- MgLaCu2Zn2 (space group P-3m1): rev-vdW-DF2 volume 18.7 Å³ per atom
- Fr2Na6Te3Se (space group Fmm2): PET-MAD-S 1.6 (machine-learned potential) volume 38.0 Å³ per atom
- lanthanum orthotantalate (space group I4_1/a), under an applied pressure of 1.5 GPa: PBEsol volume 13.6 Å³ per atom; vs experiment: LaTaO4 (Cmc21) at ambient pressure: volume 13.63 Å³/atom (diffraction)
- HfPbGe2O8 (space group Pmmm): PBEsol volume 11.3 Å³ per atom
- Ti4In3 (space group P6/mmm): r2SCAN+D3(BJ) volume 18.6 Å³ per atom
- CsAgHgSe2 (space group I-4m2): PBEsol+D3(BJ) volume 26.1 Å³ per atom
- Sc2ZrGaC (space group P4/mmm): r2SCAN+D3(BJ)-ATM volume 17.7 Å³ per atom
- SrMg2P2 (space group P-3m1): B3LYP volume 23.7 Å³ per atom